First-principles data

| Compound | Symmetry | Case | measured | Theory | Remark | Result |
|---|---|---|---|---|---|---|
| ZrTaCoSi₂ | I4̄m2, no. 119 | (100) slab, 3.8 Å film | - | r2SCAN | doubtful | specific surface energy 1.98 J/m^2 |
| RbNbI₅Cl | P1, no. 1 | - | - | PBEsol | doubtful | me* 1.08 m_e |
| Ca2CdI6 | P-31m | neutral Ca vacancy, 27-atom cell | - | rVV10 | - | total spin magnetic moment of the cell 2 μ_B; maximum local spin moment 0.326 μ_B |
| Ca₂Ni₂Ga₃ | C2/m, no. 12 | (100) slab, 13.4 Å film | - | r2SCAN | - | specific surface energy 1.06 J/m^2 |
| TeAsI | P2₁/m, no. 11 | freestanding sheet, 4 layers | - | LDA | - | ionisation energy 5.41 eV |
| cesium bismuth bromide | P3̄m1, no. 164 | I dopant on a Br site (I_Br) (next to 1 Bi), 1 in 18 | Cs3Bi2Br9 (P-3m1): optical gap 2.84 eV (at the exciton peak, at room temperature, by spectroscopic ellipsometry, on a single crystal) | HSE06 | doubtful: the cells may differ in a second way, such as a distortion that only some of them made, so their differences needn't come from the stated change | calculated maximum gap around the Fermi energy 3.220 eV; calculated E_gap (HOMO-LUMO) 3.220 eV |
| Sc₃Au₂Cu | P4/mmm, no. 123 | - | - | r²SCAN+rVV10+SOC | doubtful: it includes the strain energy of another functional's geometry | formation energy from the elements -0.69 eV atom⁻¹ |
| thortveitite (Sc2Si2O7) | C2/m | - | - | rev-vdW-DF2 | - | calculated maximum gap around the Fermi energy 4.351 eV; calculated E_gap (HOMO-LUMO) 4.351 eV |
| MgCd₂Zn₃S₆ | P31m, no. 157 | (101̄0) slab, 5.9 Å film | - | AM05 | doubtful: it includes the strain energy of another functional's geometry | specific surface energy 0.41 J/m^2 |
| ZrMn₂P₂ | I4/mmm, no. 139 | (100) slab, 5.7 Å film | - | PBEsol | - | electronic density of states near the Fermi level (within about 0.2 eV) 1.112 states/eV per atom; degree of spin polarisation around EF -19.41 %; maximum local spin moment 1.999 μ_B |
| CuBiO₃ | - | thin (001)-oriented layer, about 13 Å thick (on the ordered crystal's own axes), with As for the outermost Bi | - | PBEsol | - | ionisation energy 6.29 eV |
| TlAsSe3 | P21 | (100) surface, 14.3 Å film | - | PET-MAD-S 1.6 (machine-learned potential) | - | specific surface energy 0.30 J/m^2 |